rVV10 predicts that GeBiSbTe4 in R-3m (remark: without LO-TO splitting) has a maximum zone-center phonon frequency (no LO-TO splitting) of 156 cm^-1.

LDA predicts that Ga in Cmce (remark: without LO-TO splitting) has a maximum zone-center phonon frequency (no LO-TO splitting) of 244 cm^-1. When it is measured, the highest zone-centre phonon is 246 cm⁻¹ (Raman scattering).

r2SCAN predicts that YCoGa5 intermetallic in P4/mmm (1.5 GPa) (remark: without LO-TO splitting) has a maximum zone-center phonon frequency (no LO-TO splitting) of 266 cm^-1.

SevenNet-l3i5 (machine-learned potential) gives Pb2MgS2Se in P-3m1 (+3% biaxial strain in the (0001) plane, other dimensions held) (remark: without LO-TO splitting) a maximum zone-center phonon frequency (no LO-TO splitting) of 222 cm^-1.

r2SCAN+rVV10 gives CdI2-type HfSe2 (remark: without LO-TO splitting) a maximum zone-center phonon frequency (no LO-TO splitting) of 222 cm^-1.

PET-OMat-S (machine-learned potential) gives Al2PAs in Pmn21 (remark: without LO-TO splitting) a maximum zone-center phonon frequency (no LO-TO splitting) of 419 cm^-1.

PET-OMat-S (machine-learned potential) predicts that Zn2Hg4Se3Te3 in Pm (remark: without LO-TO splitting) has a maximum zone-center phonon frequency (no LO-TO splitting) of 186 cm^-1.

PET-OMat-S (machine-learned potential) gives MoFeNi intermetallic in P3m1 (remark: without LO-TO splitting) a maximum zone-center phonon frequency (no LO-TO splitting) of 267 cm^-1.